Relaxed structures from a DFT study of interstitial Mn in GeSe (Pnma)

They can include metastable forms and reference structures, such as a clean host or a free molecule. Learned potentials proposed many of the starting structures, and made any amorphous part.

A periodic cell (Ge24MnSe24, charge +1, atomic moments summing to 3.9 μB), relaxed in r2SCAN+rVV10 with forces of up to 0.12 eV/Å left:
49
Lattice="0 -3.7969 -9.0978 0 -11.3908 0 -10.9665 0 -4.5489" pbc="T T T"
Ge -9.731 -14.282 -13.093
Se -9.322 -12.307 -11.5
Se -9.27 -8.544 -11.488
Se -9.323 -4.734 -11.418
Ge -6.775 -8.485 -10.754
Ge -6.871 -4.714 -10.761
Ge -6.849 -12.264 -10.718
Ge -1.341 -4.804 -9.59
Se -3.79 -12.479 -9.173
Se -7.197 -10.37 -9.078
Se -7.191 -6.612 -9.089
Se -7.201 -2.799 -9.099
Se -3.795 -8.6 -9.034
Se -3.841 -4.834 -8.999
Ge -9.682 -6.618 -8.528
Ge -9.668 -2.821 -8.486
Ge -9.7 -10.408 -8.415
Ge -4.128 -10.607 -7.494
Ge -4.162 -2.889 -7.384
Ge -4.101 -6.77 -7.276
Se -1.553 -10.507 -6.869
Se -9.277 -12.332 -6.81
Se -9.3 -8.464 -6.819
Se -9.329 -4.688 -6.817
Se -1.655 -2.917 -6.753
Se -1.577 -6.668 -6.659
Ge -6.773 -8.403 -6.359
Ge -6.758 -12.356 -6.312
Ge -6.809 -4.672 -6.248
Ge -0.708 -12.413 -5.407
Ge -0.639 -8.442 -5.162
Ge -1.34 -4.741 -4.993
Se -7.229 -10.386 -4.72
Se -7.13 -6.588 -4.589
Se -7.131 -2.795 -4.564
Se -4.084 -8.592 -4.492
Se -3.817 -4.759 -4.475
Se -3.991 -12.308 -4.445
Mn -2.35 -10.361 -4.429
Ge -9.618 -6.607 -4.145
Ge -9.628 -2.826 -4.064
Ge -5.187 -10.459 -3.114
Ge -4.199 -6.682 -2.806
Ge -4.178 -2.839 -2.783
Se -1.696 -6.698 -2.281
Se -1.67 -2.842 -2.226
Se -1.417 -10.481 -2.128
Ge -1.321 -4.778 -0.588
Ge -1.295 -8.529 -0.549

A periodic cell (Ge48MnSe48, charge +3, atomic moments summing to 3.8 μB), relaxed in r2SCAN+rVV10:
97
Lattice="-10.9665 0 9.0978 10.9665 0 9.0978 0 11.3908 9.0978" pbc="T T T"
Se -1.643 0.937 2.294
Ge -1.381 2.849 3.984
Se 3.789 0.95 4.563
Ge 1.284 0.963 5.003
Ge 1.335 4.851 5.052
Ge -4.14 0.936 6.212
Se 1.669 2.866 6.714
Se -1.55 0.936 6.752
Se -1.527 4.846 6.77
Se 1.646 6.658 6.818
Ge 4.357 2.849 7.535
Ge -0.476 3.049 8.15
Ge -1.348 6.678 8.572
Se -7.175 0.948 8.986
Se -3.884 2.787 9.138
Se 7.054 2.843 9.143
Se 3.882 4.759 9.118
Se -3.849 6.592 9.122
Se 3.896 0.937 9.156
Mn -2.12 0.957 9.185
Ge 1.35 8.536 9.609
Ge -9.726 0.949 9.725
Ge 1.411 4.71 9.695
Ge 1.415 0.948 9.755
Ge -5.038 0.942 10.52
Ge 6.81 0.926 10.846
Ge -4.112 4.683 10.838
Ge 6.827 4.785 10.833
Ge -4.138 8.485 10.826
Se 1.623 6.629 11.319
Se -9.384 2.862 11.369
Se 1.663 2.851 11.404
Se -1.615 4.701 11.384
Se -1.633 8.518 11.389
Se 1.581 10.424 11.363
Se -1.566 0.94 11.557
Ge -6.81 6.647 11.935
Ge 4.155 6.638 11.924
Ge -6.904 2.85 11.962
Ge 4.191 2.853 11.962
Ge 4.059 10.436 11.964
Ge -1.366 2.891 13.139
Ge -1.349 6.616 13.081
Ge -1.375 10.417 13.081
Se 7.093 2.856 13.646
Se -7.12 4.751 13.64
Se 3.861 4.756 13.638
Se -7.104 8.526 13.648
Se 3.839 8.532 13.635
Se 3.897 0.95 13.657
Se -3.866 2.839 13.665
Se -3.853 6.643 13.709
Se 7.111 6.629 13.701
Se -3.867 10.404 13.656
Ge 1.325 8.435 14.147
Ge 1.383 0.951 14.208
Ge 1.349 4.73 14.219
Ge -4.104 0.939 15.36
Ge -4.133 4.728 15.378
Ge 6.869 4.699 15.407
Ge 6.828 8.539 15.375
Ge -4.091 8.563 15.422
Se 1.647 10.424 15.81
Se -1.633 0.933 15.949
Se 1.634 2.841 15.917
Se 1.649 6.63 15.915
Se -1.526 8.429 15.883
Se -1.639 4.711 15.974
Se 9.325 8.553 15.966
Ge 4.137 2.915 16.425
Ge -6.829 10.378 16.423
Ge 4.154 6.633 16.474
Ge -6.816 6.652 16.478
Ge 4.266 10.441 16.586
Ge -0.488 10.223 17.272
Ge -1.398 2.818 17.656
Ge -1.351 6.588 17.68
Ge 9.575 10.44 17.664
Se 3.861 4.74 18.184
Se -3.852 6.679 18.223
Se -7.102 8.549 18.182
Se 3.874 8.531 18.2
Se 7.071 10.419 18.235
Se -3.877 10.496 18.236
Ge 1.349 4.75 18.714
Ge 1.414 8.57 18.799
Ge -4.117 8.594 19.932
Se 1.624 6.654 20.424
Se -1.635 4.749 20.483
Se -1.621 8.573 20.476
Se 1.665 10.435 20.501
Ge 4.191 10.431 21.07
Ge -1.355 6.655 22.174
Ge -1.37 10.375 22.235
Se -3.871 10.434 22.761
Ge 1.35 8.56 23.319
Se 1.635 10.451 25.015

A periodic cell (Ge48MnSe48, charge +1, atomic moments summing to 3.8 μB), relaxed in r2SCAN+rVV10:
97
Lattice="-10.9665 0 9.0978 10.9665 0 9.0978 0 11.3908 9.0978" pbc="T T T"
Se -1.598 0.95 2.296
Ge -1.322 2.847 3.995
Se 3.895 0.981 4.496
Ge 1.388 0.947 5.054
Ge 1.356 4.754 5.077
Ge -4.109 0.949 6.264
Se 1.652 2.834 6.737
Se -1.606 0.953 6.849
Se -1.587 4.754 6.838
Se 1.615 6.656 6.789
Ge 4.148 2.897 7.407
Ge -1.354 2.873 8.538
Ge -1.358 6.641 8.564
Se -7.088 0.965 9.042
Se -3.895 2.813 9.048
Se -3.89 6.688 9.042
Se 3.871 0.976 9.087
Se 7.114 2.85 9.132
Se 3.76 4.779 9.118
Ge 1.242 4.433 9.427
Ge 1.368 0.847 9.526
Ge -9.588 0.996 9.616
Ge 1.371 8.605 9.641
Ge -4.58 4.746 10.545
Ge 6.873 0.947 10.841
Ge -4.137 0.954 10.818
Ge 6.873 4.751 10.83
Ge -4.134 8.539 10.817
Se 1.697 2.72 11.323
Se -9.322 2.877 11.331
Se 1.666 10.514 11.308
Se -1.641 0.974 11.402
Se -1.636 8.522 11.407
Se -1.876 4.736 11.48
Se 1.773 6.971 11.55
Mn 0.56 4.916 11.848
Ge 4.244 2.835 11.915
Ge -6.831 2.883 11.92
Ge -6.834 6.66 11.924
Ge 4.186 10.496 11.899
Ge 4.284 6.751 12
Ge -1.337 10.437 13.099
Ge -1.456 2.822 13.158
Ge -1.472 6.678 13.164
Se 3.884 0.927 13.591
Se -7.106 4.768 13.617
Se 4.006 4.756 13.631
Se -7.108 8.55 13.608
Se -3.913 2.833 13.737
Se 7.142 2.848 13.667
Se -3.924 6.657 13.732
Se 7.151 6.654 13.68
Se 3.961 8.663 13.693
Se -3.839 10.44 13.67
Ge 1.424 8.58 14.102
Ge 1.377 0.939 14.152
Ge 1.577 4.743 14.234
Ge -4.123 0.917 15.418
Ge -4.125 4.742 15.443
Ge 6.883 4.746 15.371
Ge -4.134 8.578 15.411
Ge 6.872 8.551 15.378
Se 1.667 6.65 15.817
Se 1.673 2.861 15.857
Se -1.613 4.75 15.939
Se 1.662 10.489 15.899
Se -1.61 0.95 15.965
Se 9.373 8.547 15.966
Se -1.621 8.553 15.953
Ge 4.205 2.817 16.426
Ge 4.192 6.704 16.408
Ge -6.812 10.444 16.446
Ge 4.153 10.485 16.449
Ge -6.865 6.64 16.489
Ge -1.356 6.65 17.646
Ge -1.353 2.855 17.653
Ge -1.346 10.448 17.65
Ge 9.63 10.443 17.668
Se 3.919 4.765 18.101
Se 3.871 8.552 18.124
Se -3.855 6.649 18.223
Se -7.107 8.565 18.158
Se -3.845 10.447 18.228
Se 7.126 10.444 18.238
Ge 1.381 4.76 18.748
Ge 1.369 8.516 18.697
Ge -4.106 8.548 19.928
Se 1.643 6.65 20.426
Se 1.643 10.405 20.382
Se -1.593 4.75 20.486
Se -1.605 8.551 20.483
Ge 4.149 10.423 20.98
Ge -1.316 6.654 22.179
Ge -1.331 10.451 22.184
Se -3.82 10.45 22.776
Ge 1.349 8.549 23.284
Se 1.646 10.456 24.975

A periodic cell (Ge48MnSe48, charge -1, atomic moments summing to 3.8 μB), relaxed in r2SCAN+rVV10:
97
Lattice="-10.9665 0 9.0978 10.9665 0 9.0978 0 11.3908 9.0978" pbc="T T T"
Se -1.595 0.834 2.207
Ge -1.32 2.749 3.897
Se 3.857 0.9 4.535
Ge 1.372 0.875 5.122
Ge 1.317 4.746 5.13
Ge -4.135 0.979 6.207
Se -1.626 0.98 6.809
Se 1.626 2.806 6.801
Se 1.623 6.681 6.811
Se -1.448 4.748 6.928
Ge 4.115 2.826 7.354
Ge -1.368 2.82 8.571
Ge -1.363 6.67 8.575
Se 3.841 4.743 9.04
Se 3.81 0.966 9.087
Se -3.889 2.886 9.08
Se -3.884 6.602 9.077
Se 7.066 2.822 9.153
Se -7.098 0.797 9.423
Ge 1.281 0.932 9.636
Ge 1.345 4.739 9.564
Ge 1.283 8.556 9.636
Ge -9.6 0.886 9.765
Ge 6.843 0.887 10.828
Ge -4.176 0.992 10.78
Ge -4.165 4.745 10.809
Ge -4.178 8.49 10.78
Ge 6.841 4.739 10.857
Se 1.579 2.845 11.282
Se 1.579 6.638 11.274
Se -1.665 0.986 11.404
Se -1.663 4.746 11.41
Se -1.667 8.498 11.41
Se -9.397 2.813 11.466
Se 1.538 10.352 11.454
Ge 4.08 2.736 11.822
Ge 4.076 6.75 11.822
Ge 4.071 10.445 11.856
Ge -6.877 2.837 11.958
Ge -6.884 6.661 11.968
Ge -1.408 2.857 13.115
Ge -1.409 6.629 13.12
Ge -1.385 10.394 13.1
Se 7.157 2.696 13.449
Se 3.532 4.742 13.365
Se 7.158 6.788 13.443
Se -7.112 8.593 13.646
Se 3.832 1.031 13.666
Se -3.899 2.853 13.721
Se -7.131 4.739 13.661
Se -3.898 6.629 13.728
Se 3.835 8.463 13.66
Se -3.886 10.405 13.684
Ge 1.356 0.994 14.239
Ge 1.353 8.496 14.22
Ge 0.99 4.737 14.287
Mn 7.355 4.743 14.849
Ge 4.967 4.762 15.314
Ge 6.831 8.504 15.297
Ge -4.151 0.939 15.406
Ge -4.182 4.737 15.422
Ge -4.147 8.545 15.414
Se 1.484 6.579 15.948
Se 9.338 8.505 15.905
Se 1.637 10.364 15.938
Se -1.647 0.942 15.96
Se 1.496 2.914 15.963
Se -1.688 4.737 16.02
Se -1.646 8.536 15.968
Ge -6.851 6.653 16.441
Ge 3.931 2.926 16.631
Ge 3.91 6.597 16.614
Ge 4.138 10.364 16.632
Ge -6.83 10.511 16.626
Ge 9.599 10.395 17.616
Ge -1.37 10.478 17.62
Ge -1.402 2.81 17.706
Ge -1.403 6.661 17.709
Se -3.902 6.657 18.247
Se -7.155 8.513 18.177
Se 7.097 10.383 18.184
Se -3.874 10.489 18.183
Se 3.786 4.761 18.435
Se 3.868 8.704 18.541
Ge 1.283 4.749 18.893
Ge 1.364 8.609 18.873
Ge -4.129 8.589 19.925
Se -1.611 4.74 20.446
Se -1.597 8.64 20.39
Se 1.563 6.682 20.569
Se 1.538 10.536 20.56
Ge 4.073 10.435 20.965
Ge -1.321 6.731 22.089
Ge -1.386 10.472 22.184
Se -3.887 10.469 22.776
Ge 1.364 8.608 23.324
Se 1.634 10.505 25.044

A periodic cell (Ge48MnSe48, charge -2, atomic moments summing to 4.3 μB), relaxed in r2SCAN+rVV10:
97
Lattice="-10.9665 0 9.0978 10.9665 0 9.0978 0 11.3908 9.0978" pbc="T T T"
Se -1.642 0.966 2.311
Ge -1.42 2.904 3.955
Se 3.815 1.028 4.55
Ge 1.385 4.763 5.175
Ge 1.323 1.046 5.267
Ge -4.127 0.98 6.321
Se -1.614 1.056 6.765
Se -1.592 4.789 6.862
Se 1.63 6.63 6.98
Se 1.602 2.681 7.205
Ge 4.117 2.79 7.506
Ge -1.328 2.886 8.535
Ge -1.348 6.654 8.597
Se 7.039 2.744 8.94
Se -7.076 1.021 9.14
Se -3.844 2.897 9.138
Se 3.918 0.85 9.188
Se 3.893 4.731 9.188
Se -3.856 6.656 9.161
Ge 1.368 0.975 9.525
Ge -9.61 0.943 9.588
Ge 1.384 4.739 9.653
Ge 1.377 8.567 9.653
Ge -4.16 0.893 10.712
Ge 6.824 1.008 10.739
Ge -4.107 4.749 10.855
Ge 6.922 5.124 10.891
Ge -4.102 8.561 10.86
Se 1.602 2.807 11.32
Se -9.359 2.902 11.337
Se 1.606 10.488 11.346
Se -1.659 0.945 11.386
Se 1.612 6.66 11.362
Se -1.627 4.75 11.458
Se -1.62 8.549 11.464
Ge 4.1 2.794 11.902
Ge -6.873 2.896 11.923
Ge 4.111 6.656 11.943
Ge 4.108 10.519 11.931
Ge -6.629 6.644 11.964
Ge -1.403 2.802 13.114
Ge -1.395 10.491 13.131
Ge -1.385 6.645 13.172
Se 3.832 0.892 13.619
Se 3.827 4.717 13.605
Se -7.122 4.813 13.623
Se 3.83 8.584 13.619
Se -3.895 2.814 13.68
Se 7.074 2.941 13.652
Se -3.879 6.646 13.714
Se -7.085 8.465 13.653
Se -3.889 10.479 13.689
Se 6.914 6.654 13.945
Ge 1.338 4.719 14.141
Ge 1.342 8.576 14.154
Ge 1.34 0.88 14.269
Ge -4.126 0.914 15.403
Ge -4.114 4.699 15.41
Ge -4.109 8.593 15.414
Ge 6.862 4.688 15.5
Ge 6.866 8.617 15.504
Se 1.607 6.641 15.832
Se -1.613 0.867 15.868
Se 1.643 2.852 15.869
Se -1.603 4.7 15.887
Se -1.601 8.596 15.893
Se 1.651 10.424 15.896
Se 9.377 8.519 15.966
Ge 4.164 2.834 16.44
Ge 4.101 6.647 16.384
Ge 4.179 10.449 16.458
Ge -6.838 6.642 16.57
Ge -6.848 10.482 16.562
Ge -1.456 2.775 17.605
Ge -1.36 6.65 17.554
Ge 9.659 10.428 17.633
Ge -1.472 10.531 17.613
Se -3.871 6.64 17.953
Se -3.944 10.568 17.997
Se 3.86 4.751 18.095
Se 3.862 8.533 18.106
Se 7.142 10.412 18.244
Se -7.082 8.568 18.262
Ge 1.354 4.636 18.603
Ge 1.351 8.661 18.623
Ge -4.076 8.082 20.037
Se -1.596 4.625 20.239
Se 1.803 6.644 20.192
Se -1.635 8.694 20.209
Se 1.604 10.357 20.474
Ge 4.071 10.385 21.015
Mn -2.166 6.667 21.483
Ge 0.262 6.635 22.11
Ge -1.414 10.395 22.114
Se -3.89 10.365 22.752
Ge 1.436 8.486 23.394
Se 1.608 10.563 25.241

A periodic cell (Ge48MnSe48, atomic moments summing to 4.4 μB), relaxed in r2SCAN+rVV10 with forces of up to 0.11 eV/Å left:
97
Lattice="-10.9665 0 9.0978 10.9665 0 9.0978 0 11.3908 9.0978" pbc="T T T"
Se -1.625 0.971 2.269
Ge -1.293 2.992 3.871
Se 3.835 0.967 4.573
Ge 1.313 0.97 5.146
Ge 1.353 4.817 5.166
Mn -3.53 1.057 5.707
Ge -5.948 1.067 6.265
Se 1.627 2.887 6.832
Se -1.615 4.753 6.815
Se -1.41 0.986 6.937
Se 1.639 6.725 6.867
Ge 4.12 2.867 7.361
Ge -1.369 6.64 8.534
Ge -1.354 2.913 8.581
Se 3.855 0.933 9.043
Se -3.877 2.832 9.071
Se 7.04 2.886 9.148
Se 3.818 4.721 9.097
Se -3.881 6.619 9.084
Se -7.24 0.869 9.332
Ge 1.361 0.934 9.571
Ge 1.287 4.745 9.647
Ge -9.775 0.9 9.836
Ge 1.353 8.461 9.816
Ge -4.136 0.981 10.806
Ge 6.826 0.974 10.849
Ge -4.182 4.722 10.771
Ge 6.846 4.835 10.82
Ge -4.14 8.506 10.816
Se 1.594 2.83 11.284
Se -1.628 8.478 11.34
Se -1.642 0.974 11.396
Se -9.38 2.883 11.429
Se -1.685 4.736 11.413
Se 1.517 6.521 11.503
Se 1.535 10.401 11.518
Ge 4.091 2.97 11.842
Ge 4.061 6.663 11.825
Ge -6.85 2.867 11.99
Ge -6.816 6.644 11.96
Ge 4.068 10.439 11.973
Ge -1.38 10.386 13.04
Ge -1.411 2.859 13.111
Ge -1.411 6.63 13.109
Se 3.563 0.981 13.404
Se 7.177 3.079 13.409
Se -3.891 10.342 13.514
Se 3.854 8.501 13.624
Se -7.128 8.572 13.624
Se -3.902 2.858 13.71
Se 3.829 4.655 13.705
Se -7.113 4.781 13.681
Se -3.907 6.627 13.694
Se 7.114 6.714 13.659
Ge 1.36 4.714 14.174
Ge 1.352 8.523 14.184
Ge 1.013 0.92 14.288
Ge 6.854 4.769 15.286
Ge -4.136 8.575 15.349
Ge -4.184 0.962 15.399
Ge -4.162 4.755 15.415
Ge 6.842 8.568 15.385
Se 1.597 6.604 15.88
Se -1.622 8.603 15.901
Se 1.635 10.419 15.894
Se -1.687 0.963 16.018
Se 1.398 2.784 15.995
Se -1.658 4.759 15.968
Se 9.338 8.569 15.963
Ge 4.103 6.622 16.386
Ge 4.134 10.423 16.437
Ge -6.937 10.48 16.57
Ge 3.722 2.658 16.715
Ge -6.825 6.746 16.689
Ge -1.379 6.708 17.612
Ge -1.441 2.888 17.716
Ge -1.361 10.44 17.668
Ge 9.565 10.438 17.705
Se 3.843 4.7 18.12
Se 3.848 8.5 18.127
Se -3.874 6.729 18.17
Se -3.885 10.511 18.167
Se 7.069 10.444 18.251
Se -7.115 8.36 18.632
Ge 1.337 8.507 18.702
Ge 1.309 4.745 18.791
Ge -4.156 8.62 19.871
Se -1.572 4.886 20.361
Se 1.643 6.652 20.445
Se 1.613 10.422 20.383
Se -1.634 8.617 20.479
Ge 4.104 10.346 20.922
Ge -1.356 6.718 22.157
Ge -1.399 10.48 22.197
Se -3.887 10.473 22.792
Ge 1.33 8.555 23.325
Se 1.57 10.477 25.01

A periodic cell (Ge48MnSe48, charge +2, atomic moments summing to 4.5 μB), relaxed in r2SCAN+rVV10:
97
Lattice="-10.9665 0 9.0978 10.9665 0 9.0978 0 11.3908 9.0978" pbc="T T T"
Se -1.64 0.933 2.318
Ge -1.369 2.849 4.003
Se 3.77 0.936 4.585
Ge 1.259 0.938 5.029
Ge 1.319 4.84 5.079
Ge -4.12 0.93 6.251
Se 1.635 2.852 6.741
Se -1.529 0.929 6.776
Se -1.538 4.836 6.802
Se 1.636 6.639 6.847
Ge 4.245 2.814 7.52
Ge -0.53 3.024 8.209
Ge -1.374 6.678 8.596
Se -7.228 0.938 8.999
Se -3.997 2.812 9.142
Se 3.867 4.732 9.13
Se -3.872 6.601 9.138
Mn -2.278 0.949 9.228
Se 3.845 0.932 9.178
Se 7.062 2.832 9.152
Ge 1.322 8.515 9.634
Ge 1.401 4.699 9.726
Ge -9.779 0.937 9.763
Ge 1.335 0.935 9.845
Ge -5.118 0.933 10.527
Ge 6.829 4.76 10.848
Ge -4.14 8.493 10.843
Ge 6.813 0.928 10.855
Ge -4.128 4.692 10.863
Se -9.395 2.859 11.39
Se -1.629 4.693 11.371
Se 1.616 6.618 11.351
Se -1.636 8.515 11.398
Se 1.569 10.405 11.387
Se -1.42 0.935 11.547
Se 1.681 2.858 11.456
Ge -6.915 2.84 11.987
Ge 4.207 2.845 11.995
Ge -6.807 6.636 11.963
Ge 4.153 6.631 11.956
Ge 4.051 10.425 11.988
Ge -1.343 2.883 13.148
Ge -1.348 6.596 13.073
Ge -1.37 10.405 13.1
Se -3.867 2.817 13.649
Se 3.901 0.934 13.684
Se 7.106 2.847 13.677
Se -7.132 4.738 13.664
Se 3.869 4.752 13.672
Se -3.853 6.628 13.709
Se 7.113 6.632 13.707
Se -7.096 8.511 13.678
Se 3.831 8.525 13.661
Se -3.863 10.407 13.677
Ge 1.386 0.94 14.223
Ge 1.346 4.724 14.239
Ge 1.315 8.429 14.174
Ge -4.116 0.937 15.354
Ge -4.136 4.704 15.368
Ge 6.87 4.709 15.421
Ge -4.098 8.547 15.422
Ge 6.822 8.554 15.366
Se 1.629 10.41 15.839
Se 1.631 2.833 15.93
Se 1.636 6.628 15.941
Se -1.544 8.422 15.901
Se -1.639 0.934 15.954
Se -1.642 4.707 15.989
Se 9.32 8.552 15.981
Ge 4.134 2.912 16.458
Ge -6.825 6.632 16.501
Ge 4.138 6.636 16.501
Ge -6.833 10.355 16.457
Ge 4.231 10.447 16.611
Ge -0.551 10.245 17.301
Ge -1.401 2.813 17.67
Ge -1.375 6.583 17.7
Ge 9.563 10.442 17.669
Se 3.832 4.743 18.208
Se -3.872 6.659 18.242
Se -7.134 8.523 18.208
Se 3.866 8.531 18.226
Se 7.061 10.421 18.245
Se -3.988 10.457 18.241
Ge 1.322 4.748 18.737
Ge 1.4 8.557 18.828
Ge -4.129 8.574 19.961
Se -1.635 4.741 20.495
Se 1.623 6.639 20.456
Se -1.63 8.568 20.47
Se 1.679 10.406 20.555
Ge 4.203 10.416 21.093
Ge -1.351 6.664 22.171
Ge -1.35 10.38 22.247
Se -3.873 10.444 22.747
Ge 1.348 8.544 23.339
Se 1.63 10.436 25.03

A periodic cell (Ge24MnSe24, charge +3, atomic moments summing to 3.8 μB), relaxed in r2SCAN+rVV10 with forces of up to 0.11 eV/Å left:
49
Lattice="0 -3.7969 -9.0978 0 -11.3908 0 -10.9665 0 -4.5489" pbc="T T T"
Ge -9.638 -10.401 -13.09
Ge -9.752 -6.723 -13.114
Se -9.282 -4.647 -11.557
Se -9.286 -12.297 -11.441
Se -9.353 -8.515 -11.379
Ge -6.82 -12.227 -10.838
Ge -6.859 -8.476 -10.847
Ge -6.767 -4.677 -10.781
Ge -1.34 -12.439 -9.636
Ge -1.411 -8.549 -9.559
Se -7.211 -6.57 -9.151
Se -7.19 -10.376 -9.149
Se -7.107 -2.785 -9.137
Se -3.817 -12.458 -8.975
Se -3.884 -8.608 -9.037
Se -3.738 -4.812 -9.045
Ge -9.673 -10.386 -8.661
Ge -9.62 -6.645 -8.48
Ge -9.435 -2.828 -8.43
Ge -4.236 -10.519 -7.372
Ge -4.149 -6.695 -7.362
Ge -4.054 -2.996 -7.29
Se -9.357 -12.29 -6.929
Se -9.357 -8.521 -6.883
Se -1.673 -6.818 -6.803
Se -9.297 -4.721 -6.835
Se -1.447 -2.628 -6.802
Se -1.724 -10.478 -6.675
Ge -6.828 -12.303 -6.258
Ge -6.83 -8.467 -6.316
Ge -6.785 -4.632 -6.195
Ge -0.138 -4.113 -5.38
Ge -1.658 -8.698 -5.019
Ge -1.371 -12.284 -4.944
Se -7.17 -10.383 -4.643
Se -7.144 -6.579 -4.596
Se -3.837 -12.471 -4.482
Se -4.077 -8.696 -4.51
Mn -1.388 -6.145 -4.453
Se -3.623 -4.917 -4.527
Se -7.256 -2.756 -4.524
Ge -9.643 -10.271 -4.137
Ge -4.511 -6.693 -2.947
Ge -4.215 -10.6 -2.776
Ge -4.053 -3.03 -2.837
Se -1.694 -10.456 -2.262
Se -1.603 -2.926 -2.21
Se -1.892 -6.67 -2.103
Ge -1.278 -0.984 -0.592

A periodic cell (Ge24MnSe24, charge +3, atomic moments summing to 3.8 μB), relaxed in r2SCAN+rVV10 with forces of up to 0.13 eV/Å left:
49
Lattice="0 -3.7969 -9.0978 0 -11.3908 0 -10.9665 0 -4.5489" pbc="T T T"
Se -9.288 -12.326 -11.551
Se -9.301 -4.677 -11.475
Se -9.402 -8.52 -11.413
Ge -6.827 -12.201 -10.832
Ge -6.954 -8.456 -10.766
Ge -6.871 -4.807 -10.787
Ge -1.278 -12.388 -9.622
Ge -1.377 -8.58 -9.595
Ge -1.425 -4.814 -9.527
Se -7.371 -2.779 -9.249
Se -3.808 -12.377 -9.05
Se -7.184 -10.386 -9.095
Se -7.356 -6.584 -9.067
Se -3.904 -8.603 -8.977
Se -3.928 -4.825 -8.966
Ge -9.616 -10.556 -8.471
Ge -9.861 -6.739 -8.518
Ge -9.914 -2.832 -8.452
Ge -3.884 -10.493 -7.443
Ge -4.187 -2.904 -7.417
Ge -4.191 -6.728 -7.214
Mn -6.87 -2.291 -6.899
Se -9.073 -12.462 -6.805
Se -9.364 -8.589 -6.83
Se -9.608 -4.785 -6.837
Se -1.779 -2.895 -6.755
Se -1.549 -10.499 -6.734
Se -1.688 -6.697 -6.717
Ge -6.855 -8.399 -6.365
Ge -7.17 -4.819 -6.332
Ge -5.644 -11.657 -5.986
Ge -1.308 -12.408 -5.107
Ge -1.237 -8.552 -5.033
Ge -1.396 -4.79 -5.043
Se -7.159 -6.583 -4.64
Se -6.89 -10.162 -4.511
Se -3.713 -8.605 -4.463
Se -3.87 -4.826 -4.531
Se -7.136 -2.943 -4.527
Se -3.827 -12.346 -4.368
Ge -9.464 -10.475 -4.155
Ge -9.664 -6.609 -4.052
Ge -9.63 -2.82 -4.019
Ge -4.18 -6.728 -2.835
Ge -4.318 -3.026 -2.807
Ge -4.107 -10.389 -2.692
Se -1.716 -6.684 -2.167
Se -1.653 -10.528 -2.148
Se -1.823 -2.885 -2.145

A periodic cell (Ge24MnSe24, charge +1, atomic moments summing to 3.8 μB), relaxed in r2SCAN+rVV10:
49
Lattice="0 -3.7969 -9.0978 0 -11.3908 0 -10.9665 0 -4.5489" pbc="T T T"
Ge -9.727 -14.217 -13.065
Se -9.259 -12.275 -11.497
Se -9.293 -8.515 -11.511
Se -9.318 -4.713 -11.423
Ge -6.818 -12.269 -10.758
Ge -6.866 -4.699 -10.753
Ge -6.777 -8.477 -10.714
Ge -1.351 -4.797 -9.578
Se -3.746 -12.431 -9.102
Se -7.18 -10.386 -9.083
Se -7.168 -6.591 -9.059
Se -7.207 -2.78 -9.116
Se -3.786 -8.6 -9.038
Se -3.852 -4.796 -9.003
Ge -9.641 -6.626 -8.5
Ge -9.698 -2.823 -8.542
Ge -9.684 -10.441 -8.441
Ge -4.112 -10.544 -7.446
Ge -4.081 -6.745 -7.301
Ge -4.134 -2.868 -7.344
Se -9.299 -12.346 -6.838
Se -1.527 -10.483 -6.799
Se -9.285 -8.485 -6.823
Se -1.55 -6.621 -6.751
Se -9.35 -4.724 -6.84
Se -1.653 -2.864 -6.682
Ge -6.781 -12.367 -6.335
Ge -6.762 -8.399 -6.336
Ge -6.822 -4.673 -6.283
Ge -0.548 -8.485 -5.397
Ge -0.788 -12.415 -5.179
Ge -1.341 -4.752 -4.998
Se -7.236 -10.389 -4.734
Se -7.11 -6.558 -4.591
Se -7.17 -2.807 -4.595
Se -4.014 -8.631 -4.501
Se -3.822 -4.791 -4.49
Se -4.127 -12.362 -4.447
Mn -2.415 -10.59 -4.36
Ge -9.598 -6.645 -4.172
Ge -9.661 -2.77 -4.077
Ge -5.22 -10.45 -3.117
Ge -4.182 -6.724 -2.817
Ge -4.222 -2.89 -2.793
Se -1.687 -6.697 -2.27
Se -1.714 -2.822 -2.24
Se -1.423 -10.469 -2.101
Ge -1.322 -4.761 -0.616
Ge -1.27 -8.509 -0.529
